quartz-type boron orthophosphate was studied in MACE-MPA-0 (machine-learned potential), where its volume equals 10.0 Å³/atom. In experiments on it, the volume is 9.48 Å³/atom (diffraction).
Within DFT (LDA), paraelectric LN (R-3c, rhombohedral) (remark: doubtful: it includes the strain energy of another functional's geometry) is found to have a formation energy of -2.92 eV/atom. Measurements on LiNbO3 (hexagonal, R3c) find a formation enthalpy of -1365.2 kJ/mol, or -2.8299 eV/atom (298 K).
Within DFT-PBE, alpha-tantalum metal ((001) in-plane biaxial strain of +1%) is found to have a density of states within about 0.2 eV of the Fermi level of 1.320 states/eV per atom and a mean Fermi velocity of 6.031 10⁵ m/s.
trigonal Cl4 N4 Ta4 W1 (P3m1, trigonal) (external pressure of 4 GPa) was studied in rev-vdW-DF2, where its lattice constant a equals 3.096 Å, its lattice constant c equals 25.03 Å, its density equals 8.838 g/cm³, its mean distance to the nearest neighbour equals 2.203 Å, its shortest distance from Ta to its first shell of neighbours equals 1.962 Å and its longest distance from Ta to its first shell of neighbours equals 2.029 Å.
Within DFT-r2SCAN, monoclinic Mo3 O12 Te1 (Pm, monoclinic) is found to have a calculated band gap of 0.00 eV.
Within DFT (LDA), MoTaSe4 (P-6m2) (at 1.5 GPa) is found to have a density of states within about 0.2 eV of the Fermi level of 0.448 states/eV per atom.
monoclinic As1 Cr1 P1 (C2/m, monoclinic) was studied in DFT-PBE, where its volume equals 14.0 Å³/atom.
BN (F-43m) (-0.8% biaxial strain in the (001) plane) was studied in DFT-PBE, where its volume equals 5.9 Å³/atom. In experiments on unstrained BN (F-43m), the volume is 5.91 Å³/atom (diffraction).
As3Se2S (P-3m1) was studied in PET-MAD-S 1.6 (machine-learned potential), where its volume equals 20.5 Å³/atom.
tetragonal hafnium dioxide (HfO2) (P42/nmc, tetragonal) ((001) in-plane biaxial strain of +2%, no out-of-plane cell relaxation) was studied in GW (G0W0@PBE), where its calculated smallest direct gap equals 5.930 eV. As measured, unstrained HfO2 (monoclinic, P21/c) has a smallest direct gap of 5.61 eV (powder, 300 K, diffuse reflectance).
Within EAM (force field), orthorhombic Ag1 Ni1 W2 (Pmmm, orthorhombic) (remark: without LO-TO splitting) is found to have a highest zone-center phonon frequency of 195 cm-1.
Within DFT-PBE, tetragonal titania (TiO2) (P42/nmc, tetragonal) is found to have a mean electron effective mass of 0.77 m_e. Measurements on TiO2 (anatase, I41/amd) find an electron mass of 1 m_e (smallest effective mass, slightly oxygen-deficient).
trigonal C1 N2 Zr3 (P-3m1, trigonal) ((0001) in-plane biaxial strain of +2%) was studied in rVV10, where its volume equals 13.0 Å³/atom.
Within rev-vdW-DF2, NiAl2 (P-3m1) (-0.8% uniaxial strain along [0001]) is found to have a density of states within about 0.2 eV of the Fermi level of 0.421 states/eV per atom.
InGeSbTe4 (I-4m2) (at 8 GPa) was studied in DFT-PBE, where its density of states within about 0.2 eV of the Fermi level equals 0.338 states/eV per atom.
triclinic Co1 Fe1 O6 V2 (P-1, triclinic) was studied in PBE+U, where its lattice constant a equals 5.064 Å, its lattice constant b equals 5.164 Å and its lattice constant c equals 5.848 Å.